| crystal | space group | case | theory | computed minimum direct energy gap [eV] | experiment |
|---|---|---|---|---|---|
| rutile GeO2 | - | at 2.5 gigapascals | r²SCAN | 2.344 | GeO2 (rutile, P42/mnm) at ambient pressure: band gap = 4.68 eV |
| monoclinic Ga3PAs2 | No. 8 | [001] axis strained uniaxially by -1.2% | rev-vdW-DF2 | 0.471 | - |
| trigonal In2AlAs3 | No. 156 | - | GW (G0W0 from PBE) | 0.668 | - |
| Cu2PbO2 | C2/c | - | HSE | 1.708 | band gap = 1.7 eV (powder, optical measurement) |
| tetragonal ordered Hf0.5Zr0.5Si0.5Ge0.5O4 | No. 119 | (001)-plane biaxial strain: +3.6% | GGA-PBE | 4.499 | - |
| In3GaN4 | C2/m | +1.6% biaxial strain in the (001) plane | GLLB-SC | 1.207 | - |
| zinc-blende GaAs | F-43m | - | HSE | 1.400 | band gap = 1.35 eV (direct) |
| hexagonal ordered W0.5Mo0.5Se2 | No. 187 | - | HSEsol | 1.723 | W0.5Mo0.5Se2 (alloy, P63/mmc): smallest direct gap = 1.6 eV (80 K, reflectance) |
| InGa2N3 | Cmc21 | - | PBE0@PBE | 2.796 | - |
| GeInSbTe4 | - | nanosheet, fixed GeBiSbTe4 cell | GGA-PBE | 0.668 | - |
| BaPbTi2O6 | Pmm2 | -1.5% biaxial strain in the (100) plane | HSE | 4.008 | - |
| beta-Mg2P2O7 | - | (001)-plane biaxial strain: +0.8% | PBE0@PBE | 8.384 | - |
| monoclinic ordered Mg0.5Hg0.25Zn0.25S | No. 8 | - | PBE0@PBE | 3.370 | - |
| cubic ordered Al0.25In0.75P | No. 215 | [110] axis strained uniaxially by +1% | GW (G0W0 from PBEsol) | 1.744 | Al0.25In0.75P (alloy, P63mc): band gap = 2.05 eV (nanostructure, 300 K, cathodoluminescence) |
| monoclinic Sc5AlN6 | No. 12 | - | mBJ | 1.607 | - |
| In2Te5 | I4/m | - | HSE03 | 1.287 | - |
| Al6Se5S | - | nanosheet | HSE06@PBE | 2.766 | - |
| ScCu2GaO4 | P-3m1 | at 12 GPa | WC | 1.934 | - |
| monoclinic ordered LaTa0.5Nb0.5O4 | No. 3 | - | HSE | 5.214 | - |
| hexagonal ordered AlIn0.5Ga0.5O3 | No. 187 | - | MS2 | 2.051 | - |
| tetragonal NaLiHgTe2 | No. 115 | - | DFT-LDA | 0.239 | - |
| wurtzite GaP | No. 186 | (10-10)-plane biaxial strain: -1% | GW (G0W0 from PBEsol) | 2.042 | GaP (P63mc): band gap = 2.19 eV (nanostructure, film, 10 K, photoluminescence excitation) |
| W2Mo2S7Se | Pm | -0.5% biaxial strain in the (001) plane | GFN1-xTB (tight binding) | 1.546 | - |
| trigonal GaAl2N3 | No. 156 | strained +4.5% in shear between [11-20] and [1-100] | r²SCAN | 3.356 | GaAl2N3 (alloy, P63mc): band gap = 4.87 eV (film, optical transmittance and reflectance) |